First-principles data

Q: What does PBE give for Hf1 Ir2 O8 W1 [Pmmm]?
A: The mean atomic volume is 11.6 Å³/atom.

Q: What does GFN1-xTB (tight binding) give for Ga2AlPAs2 [P3m1]?
A: The mean atomic volume is 22.7 Å³/atom.

Task: estimate the PBEsol result for Mg1 Nb2 O5 [Cmcm].
Answer: mean atomic volume 12.3 Å³/atom

Task: estimate the r2SCAN result for Ag5 I2 N1 [R-3m].
Answer: mean atomic volume 22.8 Å³/atom

Task: estimate the PET-MAD-S 1.6 (machine-learned potential) result for carbon dioxide [Fd-3m].
Answer: mean atomic volume 10.5 Å³/atom
When CO2 (Pa-3) is measured, the volume is 14.82 Å³/atom (150 K, diffraction).

Task: estimate the CHGNet 0.3.0 (machine-learned potential) result for Cu1 Fe1 O12 V4 [P-1].
Answer: mean atomic volume 13.4 Å³/atom

Task: estimate the r2SCAN result for ZnSnO3 [C2/m] (+1.2% uniaxial strain along [010]).
Answer: mean atomic volume 12.2 Å³/atom

Q: What does PET-OMat-S (machine-learned potential) give for Al5 Mo1 [P6322]?
A: The mean atomic volume is 15.4 Å³/atom.
Experimentally, it has a volume of 15.43 Å³/atom (diffraction).

Task: estimate the LDA result for gallium(III) antimonide.
Answer: mean atomic volume 27.7 Å³/atom

Q: What does PBEsol give for Co1 Fe1 Mn1 Ni1 [Pmm2] ((001) in-plane biaxial strain of +1.6%)?
A: The mean atomic volume is 10.6 Å³/atom.

Task: estimate the PBEsol result for Al1 In4 N6 Sb1 [P3m1].
Answer: mean atomic volume 15.1 Å³/atom

Task: estimate the r2SCAN result for Al1 Ga1 In2 O6 [Cm].
Answer: mean atomic volume 11.7 Å³/atom